Rb₃LuF₆ (I4/mmm, No. 139) / r2SCAN+rVV10 (remark: without LO-TO splitting) / top optical phonon: 528 cm-1
monoclinic sodium antimony disulfide (C2/c, No. 15) / r2SCAN+rVV10 (remark: without LO-TO splitting) / top optical phonon: 311 cm-1
BaSiN₂ (Cmce, No. 64) / DFT-LDA (remark: without LO-TO splitting) / top optical phonon: 1083 cm-1
β-Li3PO4 (Pmn21) / r2SCAN meta-GGA (remark: without LO-TO splitting) / top optical phonon: 1054 cm-1; vs experimental value: highest zone-centre phonon = 1093 cm⁻¹ (powder, infrared absorption)
cubic SrF2 (Fm-3m) / r2SCAN meta-GGA (remark: without LO-TO splitting) / top optical phonon: 288 cm-1; vs experimental value: highest zone-centre phonon = 383 cm⁻¹ (fluorite, 300 K)
Ba₃La₉AsSe₁₅ (R3, No. 146) / r2SCAN+rVV10 (remark: without LO-TO splitting) / top optical phonon: 175 cm-1
BiAl(BO₃)₂ (C2, No. 5) / r2SCAN meta-GGA (remark: without LO-TO splitting) / top optical phonon: 1449 cm-1
CsVMoO₆ (Ima2, No. 46) / r2SCAN meta-GGA (remark: without LO-TO splitting) / top optical phonon: 947 cm-1